First-principles data

## matlockite-type SrClF [P4/nmm]
r²SCANh results
shear modulus (isotropic average): 28.0 GPa
polycrystalline Young's modulus E: 71.7 GPa
effective isotropic Poisson ratio: 0.281
stiffness matrix element C11: 95.8 GPa
stiffness matrix element C12: 28.6 GPa
stiffness matrix element C13: 42.0 GPa
experiment: C11 = 93.8 GPa (ultrasonic and Brillouin scattering), C12 = 29.6 GPa (ultrasonic and Brillouin scattering)

## brucite (Mg(OH)2)
LAK results
shear modulus (isotropic average): 42.7 GPa
polycrystalline Young's modulus E: 103 GPa
effective isotropic Poisson ratio: 0.203
stiffness matrix element C11: 176 GPa
stiffness matrix element C12: 49.6 GPa
stiffness matrix element C13: 16.2 GPa
experiment: shear modulus = 35.8 GPa (Brillouin elastic constants), C11 = 156.7 GPa (brucite, trigonal, single crystal, 300 K, Brillouin scattering), C12 = 44.4 GPa (brucite (CdI2-type, trigonal), single crystal, 300 K, Brillouin spectroscopy), C13 = 12 GPa (brucite, trigonal, single crystal, 300 K, Brillouin scattering)

## spinel-type K2Zn(CN)4
rVV10 results
shear modulus (isotropic average): 3.47 GPa
polycrystalline Young's modulus E: 9.88 GPa
effective isotropic Poisson ratio: 0.422
stiffness matrix element C11: 28.1 GPa
stiffness matrix element C12: 17.8 GPa
stiffness matrix element C13: 17.8 GPa

## hcp Hf [P63/mmc]
r²SCAN+rVV10 results
shear modulus (isotropic average): 62.8 GPa
polycrystalline Young's modulus E: 159 GPa
effective isotropic Poisson ratio: 0.265
stiffness matrix element C11: 196 GPa
stiffness matrix element C12: 73.8 GPa
stiffness matrix element C13: 66.7 GPa
experiment: shear modulus = 55.8 GPa (polycrystal average from elastic constants), Young's modulus = 138 GPa (hcp, 294 K), Poisson's ratio = 0.26 (hcp), C11 = 181 GPa (hexagonal, single crystal, 298 K), C12 = 77.2 GPa (hcp, single crystal, 298 K, contains 4.1 mass% Zr), C13 = 66 GPa (hexagonal, single crystal, 298 K)

## sillenite Bi12SiO20
BLYP results
shear modulus (isotropic average): 14.3 GPa
polycrystalline Young's modulus E: 38.1 GPa
effective isotropic Poisson ratio: 0.332
stiffness matrix element C11: 77.8 GPa
stiffness matrix element C12: 17.8 GPa
stiffness matrix element C13: 17.8 GPa
experiment: shear modulus = 33 GPa, Young's modulus = 84 GPa, Poisson's ratio = 0.28, C11 = 129.8 GPa (cubic, single crystal, 298 K), C12 = 30.2 GPa

## braunite Mn7SiO12
DFT-LDA results
shear modulus (isotropic average): 73.1 GPa
polycrystalline Young's modulus E: 195 GPa
effective isotropic Poisson ratio: 0.330
stiffness matrix element C11: 266 GPa
stiffness matrix element C12: 145 GPa
stiffness matrix element C13: 149 GPa

## NaI [Fm-3m]
BLYP results
shear modulus (isotropic average): 7.26 GPa
polycrystalline Young's modulus E: 18.4 GPa
effective isotropic Poisson ratio: 0.266
stiffness matrix element C11: 22.6 GPa
stiffness matrix element C12: 8.3 GPa
stiffness matrix element C13: 8.3 GPa
experiment: shear modulus = 8.59 GPa, Young's modulus = 22 GPa, Poisson's ratio = 0.28, C11 = 29.31 GPa (single crystal, 293 K, ultrasonic), C12 = 9 GPa (cubic, single crystal, 298 K)

## orthorhombic CsPbBr3
PBE+D3 results
shear modulus (isotropic average): 6.37 GPa
polycrystalline Young's modulus E: 17.1 GPa
effective isotropic Poisson ratio: 0.344
stiffness matrix element C11: 28.1 GPa
stiffness matrix element C12: 12.6 GPa
stiffness matrix element C13: 17.2 GPa
experiment: Young's modulus = 15.8 GPa